Experimentally, AgSbO3 (Fd-3m) has a volume of 13.44 Å³/atom (298 K, diffraction). According to PET-OMAD-S (machine-learned potential), ilmenite AgSbO3 in R-3 has a volume of 14 Å^3/atom.